First-principles data

SnHf2SiO8 [Cmmm] | DFT (PBEsol) | min. optical phonon freq. at Γ (imag. as negative) 73.03 cm^-1 | average electronic part of the relative permittivity 4.555 | isotropically averaged refractive index n(λ → ∞) 2.134
cubic Hf3N4 [I-43d], +1.5% uniaxial strain along [110] | DFT (PBEsol) | atomic volume 10.6 Å^3/atom [experiment: unstrained Hf3N4 (I-43d): volume = 10.75 Å³/atom (diffraction)]
rhombohedral HfSeH$_2$ [R$\bar{3}$m], ε$_{biax}$ = -1% in the (0001) plane | rVV10 | strain energy 1.939 meV atom⁻¹ | mean in-plane stress (negative in compression) -2.406 GPa
Ru2GeSb [Pmc21] | DFT (PBEsol) | electronic DOS in a window of about ±0.2 eV centered on the Fermi energy 0.394 states/eV per atom | G$_{Hill}$ 81.51 GPa | modulus of elasticity (Hill average) 211.3 GPa | ν (Hill average) 0.296 | aggregate compressional wave velocity V$_P$ 5.281 km/s | v$_t$ (polycrystal) 2.840 km/s
tetragonal ordered Cs$_{0.5}$Rb$_{1.5}$Se [P$\bar{4}$m2] | SevenNet-l3i5+D3(BJ) (machine-learned potential) | ΔE$_f$ -1.10 eV atom⁻¹
Zn5GaSn [P4/mmm] | DFT-LDA | electronic DOS in a window of about ±0.2 eV centered on the Fermi energy 0.332 states/eV per atom
tetragonal GeSi$_5$ [I$\bar{4}$m2] | GLLB-SC | computed VBM–CBM gap 0.97 eV
rhombohedral BiAlScLiO$_6$ [R3], uniaxial strain ∥ [1$\bar{1}$00]: +1.5% | DFT (PBEsol) (remark: without LO-TO splitting) | highest Γ-point phonon frequency 665 cm^-1
trigonal SnSeTe [P$\bar{3}$m1] | rVV10 (remark: without LO-TO splitting) | highest Γ-point phonon frequency 150 cm^-1
orthorhombic NbW$_2$ [Cmcm] | HISS+SOC | electronic DOS in a window of about ±0.2 eV centered on the Fermi energy 0.346 states/eV per atom
tetragonal AlCuRu$_2$ [P4/mmm] | DFT-LDA | ΔE$_f$ -0.10 eV atom⁻¹
Sr3CaF8 [Pm-3m] | hybrid DFT (HSE06) (remark: doubtful: it includes the strain energy of another functional's geometry) | energy of mixing ΔE$_{mix}$ (reference states: CaF$_2$ and SrF$_2$, both in space group Fm$\bar{3}$m) 10.65 meV atom⁻¹